DFT results

formula	space group	system	theory	remark	result	expt.
Ta2W2Se5Te3	P3m1	-	rSCAN	-	electronic DOS in a window of about ±0.4 eV centered on the Fermi energy 0.375 states/eV per atom	-
SnO	-	atomically thin sheet, uniaxial strain ε<sub>xx</sub> = +1.5%, x ∥ shortest lattice vector	HSE06@PBE	-	calculated direct gap E<sub>g</sub>,dir 4.164 eV	-
orthorhombic SnSi<sub>7</sub>	Amm2	+2% (001) biaxial strain	r2SCAN meta-GGA	-	E<sub>strain</sub> 8.502 meV/atom; mean in-plane normal stress in the tension-positive convention 3.049 GPa	-
rhombohedral Mg<sub>4</sub>Zn<sub>3</sub>O<sub>7</sub>	R-3m	-	GGA-PBEsol	-	hole effective mass (harmonic mean over directions) 1.232 mₑ	-
monoclinic SnGeTe<sub>2</sub>	P2/m	P4/mmm site ordering	SevenNet-l3i5 (machine-learned potential)	-	total-energy difference E − E(ordered P2/m) 8.028 meV/atom	-
ZrTe2	P-3m1	-	DFT-LDA	-	compression modulus 35 GPa	-
K2SrH2I2	P4/mmm	at 4 GPa	PBE+D3(BJ)	-	cell length a 4.512 Å; unit-cell edge length c 9.818 Å; D<sub>calc</sub> 3.503 g/cc; mean distance to the closest neighbouring atom 2.748 Å; average distance from the I site to its 10 nearest neighbors 3.553 Å	-
Ni-diopside (CaNiSi<sub>2</sub>O<sub>6</sub>)	-	-	PBE+U	-	net spin moment 0.20 μ_B/atom	-
trigonal Ge<sub>2</sub>As<sub>2</sub>Te<sub>5</sub>	P-3m1	+0.8% (0001) biaxial strain	rev-vdW-DF2	doubtful: the gap is so narrow that the bands may be inverted	hole effective mass (harmonic mean over directions) 0.106 mₑ	-
tetragonal LiCoAs	P4/nmm	-	GGA-PBEsol	-	D<sub>calc</sub> 5.657 g/cc; mean distance to the closest neighbouring atom 2.431 Å; cell length a 3.691 Å; unit-cell edge length c 6.067 Å; average distance from the Co site to its 4 nearest neighbors 2.318 Å	-
WMo	Cmmm	+1.6% uniaxial strain along [001], other dimensions held	LDA (VWN)	-	electronic DOS in a window of about ±0.2 eV centered on the Fermi energy 0.570 states/eV per atom; ⟨v<sub>F</sub>⟩ 7.525 10⁵ m/s	-
tetragonal KTlF<sub>4</sub>	I4/mcm	-	GGA-PBE	-	volume per atom 16.6 Å3/atom	-
tetragonal In<sub>5</sub>PAs<sub>4</sub>	I-4m2	+1.5% axial strain in the [110] direction	GGA-PBEsol	-	calculated band-gap energy 0.00 eV	-
beta-Ti	-	-	SevenNet-0 (machine-learned potential)	-	volume per atom 17.2 Å3/atom	volume = 17.68 Å³/atom (298 K, diffraction)
tetragonal InGaBi<sub>2</sub>	P4/mmm	+4.5% (001) biaxial strain	MS2	doubtful	⟨v<sub>F</sub>⟩ 9.393 10⁵ m/s	-
rhombohedral Mg<sub>2</sub>TiGeO<sub>6</sub>	R3	constrained to the Mg<sub>2</sub>SnGeO<sub>6</sub> lattice	HSE06 hybrid DFT	-	calculated band-gap energy 4.59 eV	-
trigonal Ta<sub>2</sub>V<sub>3</sub>CN<sub>4</sub>	P3m1	-1.2% (10-10) biaxial strain	GGA-PBE	-	unit-cell edge length c 13.57 Å; D<sub>calc</sub> 10.09 g/cc; mean distance to the closest neighbouring atom 2.103 Å; minimum first-shell distance around V 2.067 Å; first-shell V bond distance (max.) 2.138 Å; out-of-plane strain ε<sub>⊥</sub> for the (10-10) orientation 0.656 %	-
Ba2LaNbO6	Fm-3m	-	PET-OMat-S (machine-learned potential)	-	lowest zone-center optical phonon frequency (negative if imaginary) -133.2 cm-1	-
orthorhombic TbMn<sub>2</sub>GaAl<sub>2</sub>	Cmcm	-	GGA-PBE	-	cell length a 9.507 Å; b 7.971 Å; unit-cell edge length c 5.489 Å	-
tetragonal CdPbO<sub>2</sub>	P4mm	pressure: 3 GPa	GGA-PBE	-	volume per atom 17.2 Å3/atom	-
trigonal In<sub>8</sub>Te<sub>4</sub>Se<sub>3</sub>S	P3m1	-	PET-OMat-S+D3(BJ) (machine-learned potential)	-	volume per atom 31.8 Å3/atom	-
tetragonal InAlP<sub>2</sub>	P-4m2	+2% (001) biaxial strain, out-of-plane dimension fixed	rVV10	-	E<sub>strain</sub> 8.792 meV/atom; mean in-plane normal stress in the tension-positive convention 2.862 GPa	-
BaSr2Ti3O9	Cmmm	-	rigid-ion Morse (force field)	-	volume per atom 12.3 Å3/atom	-
WSeTe	-	atomically thin sheet, +2.4% equibiaxial in-plane strain	MACE-MPA-0 (machine-learned potential)	-	lowest zone-center optical phonon frequency (negative if imaginary) 129.2 cm-1	-
Pd4Se	P-421c	+1.5% uniaxial strain along [001]	GGA-PBE	-	volume per atom 16.2 Å3/atom	-
tetragonal EuSrTi<sub>2</sub>O<sub>6</sub>	I-42m	-	GGA-PBEsol	-	largest local magnetic moment (spin contribution) 6.430 μ_B	-
TaPtAl2	Pmc21	+2% uniaxial strain along [001]	GGA-PBEsol	-	electronic DOS in a window of about ±0.2 eV centered on the Fermi energy 0.499 states/eV per atom; E<sub>strain</sub> 2.534 meV/atom; uniaxial tensile stress (negative in compression) 2.619 GPa	-
WN	P63mc	-	revPBE	-	electronic DOS in a window of about ±0.2 eV centered on the Fermi energy 0.652 states/eV per atom	-
rhombohedral YCoO<sub>3</sub>	R-3c	-	AM05	doubtful: the gap is so narrow that the bands may be crossed or inverted	calculated direct gap E<sub>g</sub>,dir 0.202 eV	-
trigonal Ge<sub>2</sub>Ga<sub>2</sub>O<sub>5</sub>	P-3m1	-	rSCAN	doubtful: it includes the strain energy of another functional's geometry	ΔE<sub>f</sub> -1.22 eV atom⁻¹	-
hexagonal MgZrHg<sub>6</sub>	P-6m2	-	r2SCAN meta-GGA	-	electronic DOS in a window of about ±0.2 eV centered on the Fermi energy 0.470 states/eV per atom	-
trigonal SnSi<sub>2</sub>	P3m1	-3.6% (0001) biaxial strain	GGA-PBE	-	calculated band-gap energy 0.00 eV	-